{"compound": "ReSeTe", "space_group": "P-6m2", "method": "rev-vdW-DF2", "lattice constant a [Å]": 3.464, "lattice constant c [Å]": 13.16, "density [g/cm³]": 9.542, "mean distance to the nearest neighbour [Å]": 2.621}
{"compound": "cubic Cu", "space_group": "#225", "method": "AM05", "density of states within about 0.2 eV of the Fermi level [states/eV per atom]": 0.295, "mean Fermi velocity [10⁵ m/s]": 10.99, "shear modulus (Hill average) [GPa]": 60.26, "Young's modulus (Hill average) [GPa]": 161.0, "elastic constant C11 [GPa]": 204.2, "elastic constant C12 [GPa]": 143.7, "measured": "shear modulus 46 GPa (fcc), Young's modulus 130 GPa (fcc), C11 168.3 GPa (fcc), C12 121.4 GPa (single crystal, 300 K)"}
{"compound": "trigonal Ga5AlN5P", "space_group": "#156", "method": "PET-OMAD-S (machine-learned potential)", "remark": "without LO-TO splitting", "highest zone-center phonon [cm-1]": 750}
{"compound": "Ta3MoS6", "space_group": "R3", "method": "PET-OMAD-S (machine-learned potential)", "volume [Å³/atom]": 17.0}
{"compound": "Sb4S3SeTe2", "system": "2D slab", "method": "DFT (LDA)", "remark": "doubtful", "ionization potential [eV]": 5.26}
{"compound": "orthorhombic CdSnO2", "space_group": "#74", "method": "PBE+D3(BJ)", "formation energy [eV/atom]": -1.05}
{"compound": "rhombohedral InGa2AlO6", "space_group": "#146", "method": "GW (G0W0@PBE)", "theoretical band gap [eV]": 4.03}
{"compound": "hexagonal MoRu4", "space_group": "#187", "system": "-1% biaxial strain in the (0001) plane", "method": "DFT-PBEsol", "lattice constant a [Å]": 2.683, "lattice constant c [Å]": 21.70, "density [g/cm³]": 12.28, "mean distance to the nearest neighbour [Å]": 2.641, "shortest distance from Ru to its first shell of neighbours [Å]": 2.625, "longest distance from Ru to its first shell of neighbours [Å]": 2.721}
{"compound": "GePbCSn", "space_group": "P3m1", "method": "DFT (r2SCAN)", "density of states within about 0.2 eV of the Fermi level [states/eV per atom]": 0.530, "mean Fermi velocity [10⁵ m/s]": 6.354}
{"compound": "hexagonal Hg2SSe", "space_group": "#186", "method": "DFT-PBEsol", "bulk modulus [GPa]": 55}
{"compound": "Ga2Se2Te", "space_group": "R3m", "method": "PBE+D3(BJ)", "density of states within about 0.2 eV of the Fermi level [states/eV per atom]": 0.297}
{"compound": "hexagonal InAlO3", "space_group": "#194", "method": "PET-OMAD-S (machine-learned potential)", "volume [Å³/atom]": 10.9}
{"compound": "hexagonal Ta5N6", "space_group": "#193", "method": "PET-OMAD-S (machine-learned potential)", "volume [Å³/atom]": 10.9, "measured": "volume 10.92 Å³/atom (diffraction)"}
{"compound": "orthorhombic TiSiO4", "space_group": "#65", "system": "+0.75% biaxial strain in the (001) plane", "method": "DFT-PBEsol", "remark": "doubtful", "static dielectric constant": 214.4, "measured": "Ti0.5Si0.5O2 (alloy): static permittivity 23 (sol-gel film calcined at 600 C, 0.5 kHz to 13 MHz, approximate)"}
{"compound": "rhombohedral Li2Ag4PtNi", "space_group": "#166", "method": "DFT-PBE", "formation energy [eV/atom]": -0.10}
{"compound": "Mn3Co3Sn2", "space_group": "P4mm", "system": "+2.25% uniaxial strain along [100]", "method": "DFT-PBEsol", "remark": "not the ground state", "magnetic moment [μB/atom]": 1.35}
{"compound": "MoSnSi", "space_group": "P3212", "system": "-3% biaxial strain in the (0001) plane, other dimensions held", "method": "r²SCAN+D3(BJ)", "lowest optical phonon at the zone centre (negative if imaginary) [cm⁻¹]": 121.2}
{"compound": "monoclinic HgZn3S4", "space_group": "#6", "system": "at 1.5 GPa", "method": "DFT-PBEsol", "theoretical band gap [eV]": 1.14}
{"compound": "rhombohedral InAlPAs", "space_group": "#160", "system": "+6.75% shear strain between [1-100] and [0001]", "method": "DFT-PBE", "lowest optical phonon at the zone centre (negative if imaginary) [cm⁻¹]": 67.32}
{"compound": "half-Heusler TaFeSb", "system": "+3% uniaxial strain along [110]", "method": "GW (G0W0@PBE)", "theoretical band gap [eV]": 0.50, "measured": "unstrained TaFeSb (F-43m): band gap 0.53 eV (room-temperature FTIR reflectance)"}
{"compound": "tetragonal VHfCN", "space_group": "#119", "method": "DFT (r2SCAN)", "density of states within about 0.2 eV of the Fermi level [states/eV per atom]": 0.421}
{"compound": "rhombohedral LuGdTe2", "space_group": "#166", "method": "PET-OMat-S (machine-learned potential)", "elastic constant C44 [GPa]": 46.77, "Poisson's ratio (Hill average)": 0.344, "longitudinal speed of sound in a polycrystal [km/s]": 3.197, "transverse speed of sound in a polycrystal [km/s]": 1.561, "elastic Debye temperature [K]": 169.7}
{"compound": "orthorhombic Ba2TiSnO6", "space_group": "#25", "system": "+1.6% uniaxial strain along [001]", "method": "DFT-PBEsol", "theoretical band gap [eV]": 1.95}
{"compound": "orthorhombic KTlTe", "space_group": "#62", "method": "DFT-PBEsol", "density [g/cm³]": 5.728, "mean distance to the nearest neighbour [Å]": 3.261, "lattice constant a [Å]": 7.383, "lattice constant b [Å]": 5.428, "lattice constant c [Å]": 10.74, "mean distance from the K site to its 4 nearest neighbours [Å]": 3.454}
{"compound": "trigonal Ni2In2Bi", "space_group": "#156", "method": "DFT-PBE", "density of states within about 0.2 eV of the Fermi level [states/eV per atom]": 0.552}
{"compound": "orthorhombic Nb3V2Ni13", "space_group": "#65", "method": "DFT-PBE", "volume [Å³/atom]": 12.2}
{"compound": "BiSb5Se9", "system": "2D slab, +2.4% uniaxial strain in its plane, at right angles to a shortest lattice vector, other dimensions held", "method": "DFT-PBEsol", "energy relative to the unstrained cell [meV/atom]": 3.394, "uniaxial stress, positive in tension [N/m]": 1.627}
{"compound": "HfZrP2Br2", "system": "2D slab", "method": "DFT-PBE", "remark": "doubtful", "electron affinity [eV]": 4.58}
{"compound": "tetragonal CaPbNb2O6", "space_group": "#123", "method": "DFT-PBEsol", "density [g/cm³]": 6.811, "mean distance to the nearest neighbour [Å]": 2.158, "lattice constant a [Å]": 4.005, "lattice constant c [Å]": 8.043}
{"compound": "orthorhombic Co2NiSi6", "space_group": "#71", "system": "at 15 GPa", "method": "DFT-PBE", "longest distance from Ni to its first shell of neighbours [Å]": 2.291, "change in volume [%]": -7.066}
{"compound": "BiGa2N3", "space_group": "P3m1", "method": "DFT (r2SCAN)", "remark": "doubtful: the gap is so narrow that the bands may be crossed or inverted", "theoretical band gap [eV]": 0.06}
{"compound": "CdSnS2", "space_group": "R3m", "method": "PET-OMAD-S+D3(BJ) (machine-learned potential)", "formation energy [eV/atom]": -0.38}